wurtzite InP [P63mc], (11-20) surface, 8.3 Å film
functional: HSE06@PBE
calculated smallest direct gap: 2.124 eV
observed: InP (P63mc): band gap 1.42 eV (nanostructure, 300 K, photoluminescence)

In2Ga2AsN3 [Fmm2]
functional: revPBE
remark: doubtful: it includes the strain energy of another functional's geometry
energy of mixing from InGaAs2 and InGaN2 in the P-4m2 structure: 162.6 meV/atom

GaB5As6 [Cm]
functional: rev-vdW-DF2
remark: doubtful: it includes the strain energy of another functional's geometry
energy of formation: 0.07 eV/atom

(001) AlSc2N3 surface [No. 63], film thickness 6.5 Å
functional: LAK
calculated band gap: 1.41 eV